Calculated properties

1. MgAl2O4 spinel in Fd-3m: GW (G0W0@r²SCAN) calculated least direct gap 8.74 eV, quasiparticle weight at valence top 0.82, quasiparticle weight at conduction bottom 0.87
2. Ru2LiKO8 in C2/m, #12: hybrid DFT (HSE06) calculated least direct gap 1.19 eV
3. W2ZnBa3O9 in C2, #5: hybrid DFT (HSE06) calculated least direct gap 0.91 eV
4. MnSbTe2I in C2/m, #12: r²SCAN+rVV10 calculated least direct gap 1.32 eV, calculated band gap with spin-orbit coupling 1.05 eV
5. manganese(II) selenide (MnSe) in Amm2, #38: hybrid DFT (HSE06) calculated least direct gap 2.28 eV; vs measured: MnSe (F-43m): band gap = 3.4 eV (film)
6. C2H2AgClN2S2 in P212121: hybrid DFT (HSE06) calculated least direct gap 3.78 eV, calculated band gap with spin-orbit coupling 3.49 eV
7. Ba2TiO4 in I4/mmm: hybrid DFT (HSE06) calculated least direct gap 3.47 eV, calculated band gap with spin-orbit coupling 3.29 eV
8. ZrURa2O6 in Fm-3m, #225: hybrid DFT (HSE06) calculated least direct gap 2.33 eV
9. SrTlSeCl in R3m, #160: hybrid DFT (HSE06) calculated least direct gap 3.17 eV, calculated band gap with spin-orbit coupling 3.00 eV, calculated least direct gap with spin-orbit coupling 3.01 eV
10. Ca4MnO5 in I4/m: GW (G0W0@r²SCAN) calculated least direct gap 4.88 eV, calculated band gap with spin-orbit coupling 4.88 eV, quasiparticle weight at valence top 0.74, quasiparticle weight at conduction bottom 0.83
11. NiYRbS3 in P21/m, #11: hybrid DFT (HSE06) calculated least direct gap 1.98 eV
12. ThCu2Rb2Se4 in C2/m, #12: hybrid DFT (HSE06) calculated least direct gap 1.60 eV, calculated band gap with spin-orbit coupling 1.58 eV, calculated least direct gap with spin-orbit coupling 1.58 eV
13. In4TlI5 in R-3m, #166: hybrid DFT (HSE06) calculated least direct gap 1.68 eV, calculated band gap with spin-orbit coupling 1.58 eV, calculated least direct gap with spin-orbit coupling 1.58 eV
14. Fe4CaRaO8 in P-31m, #162: hybrid DFT (HSE06) calculated least direct gap 4.70 eV, calculated band gap with spin-orbit coupling 4.67 eV
15. Y2CeCaN4 in P2/m, #10: hybrid DFT (HSE06) calculated least direct gap 1.26 eV, calculated band gap with spin-orbit coupling 1.23 eV
16. Ba2ZnHfTe5 in Cmc21: hybrid DFT (HSE06) calculated least direct gap 0.86 eV, calculated band gap with spin-orbit coupling 0.52 eV, calculated least direct gap with spin-orbit coupling 0.60 eV
17. HgNaKS2 in Cmme, #67: hybrid DFT (HSE06) calculated least direct gap 3.14 eV, calculated band gap with spin-orbit coupling 3.10 eV, calculated least direct gap with spin-orbit coupling 3.14 eV
18. InMg2AgS4 in I-42m, #121: hybrid DFT (HSE06) calculated least direct gap 2.82 eV, calculated band gap with spin-orbit coupling 2.80 eV
19. NaCl-type potassium bromide: hybrid DFT (HSE06) calculated least direct gap 5.68 eV, calculated band gap with spin-orbit coupling 5.51 eV, calculated least direct gap with spin-orbit coupling 5.51 eV; vs measured: band gap = 7.5 eV, band gap = 7.6 eV
20. chromium antimony trisulfide (CrSbS3) in P21/m, #11: hybrid DFT (HSE06) calculated least direct gap 1.14 eV, calculated band gap with spin-orbit coupling 0.88 eV; vs measured: CrSbS3 (Pnma): band gap = 0.9 eV (resistivity against temperature)
21. Ba2TeSe2 in I4/mmm, #139: r²SCAN+rVV10 calculated least direct gap 1.90 eV, calculated band gap with spin-orbit coupling 1.43 eV
22. MnSrNaH6 in F-43m, #216: hybrid DFT (HSE06) calculated least direct gap 2.76 eV
23. La2Ag2O2TeSe in P4mm: hybrid DFT (HSE06) calculated least direct gap 2.05 eV, calculated band gap with spin-orbit coupling 1.83 eV, calculated least direct gap with spin-orbit coupling 1.83 eV
24. C6N2Se2S2Cl2 in P21/c: hybrid DFT (HSE06) calculated least direct gap 1.19 eV, calculated band gap with spin-orbit coupling 1.07 eV